compound	space group	case	method	result	experiment
YTaS4	P-4m2	-	DFT (PBEsol)	V/N 20.4 Å³/atom	-
TaRu3	Pm-3m	-	DFT-LDA	V/N 14.0 Å³/atom	-
SrSnO3 (strontium stannate)	R-3	under uniaxial strain of -1% in the [0001] direction	rVV10	computed energy band gap 2.76 eV	unstrained SrSnO3 (Pnma): optical gap 4.1 eV (roughly, an indirect gap, at an unstated temperature)
Pd2Ni5	Immm	-	DFT (PBE)	V/N 12.3 Å³/atom	-